Simulation summary

Formula & Space group & System & experimental value & Theory & Remark & Cell volume per atom [Å^3/atom] \\
\hline
Co9ErGe2 & I4_1/amd, tetragonal & - & - & PBE & - & 13 \\
double perovskite BYNO & - & +2% biaxial strain in the (111) plane & unstrained Ba2YNbO6 (Fm-3m): volume 14.99 Å³/atom (diffraction) & PBEsol & - & 15 \\
scandium monotelluride & P6_3/mmc, hexagonal & +1% uniaxial strain along [0001] & unstrained ScTe (P63/mmc): volume 24.71 Å³/atom (293 K, diffraction) & PBEsol & - & 24 \\
GeSi & P3m1, trigonal & +1.5% biaxial strain in the (0001) plane & - & PET-OMAD-S (machine-learned potential) & - & 22 \\
cubic lithium bismuthide & - & +1.2% biaxial strain in the (001) plane & - & PBE+D3(BJ) & - & 17 \\
Al2In4P3Sb3 & P3m1, trigonal & +1.5% uniaxial strain along [0001] & - & PBEsol & - & 28 \\
B8CrW & C2/m, monoclinic & +2.4% biaxial strain in the (010) plane & - & PET-OMat-S (machine-learned potential) & - & 8 \\
CaCu2Si2 & I4/mmm, tetragonal & - & volume 16.32 Å³/atom (diffraction) & PET-OMat-S (machine-learned potential) & - & 16 \\
AlNPSb & P3m1, trigonal & - & - & PET-OMat-S (machine-learned potential) & - & 20 \\
GeO4Ti & P312, trigonal & +0.5% biaxial strain in the (0001) plane & - & rigid-ion Morse (force field) & doubtful & 22 \\
spinel CdAl2S4 & Fd-3m & - & CdAl2S4 (I-4): volume 22.82 Å³/atom (diffraction) & revPBE+D3(BJ) & - & 19 \\
S2Se4Sn3 & P3m1, trigonal & -0.75% uniaxial strain along [1-100] & - & r²SCAN+D3(BJ) & - & 25 \\
HfPtS2Se2 & P2/m, monoclinic & - & - & rev-vdW-DF2 & - & 22 \\
rock-salt hafnium nitride & Fm-3m, cubic & -2% uniaxial strain along [001] & unstrained HfN (Fm-3m): volume 11.53 Å³/atom (diffraction) & RPBE & - & 12 \\
Co2N3 & P-3m1, trigonal & - & - & PET-OMat-S (machine-learned potential) & - & 9 \\
rock-salt SiC & Fm-3m & - & SiC (R3m): volume 10.33 Å³/atom (diffraction) & LDA & - & 8 \\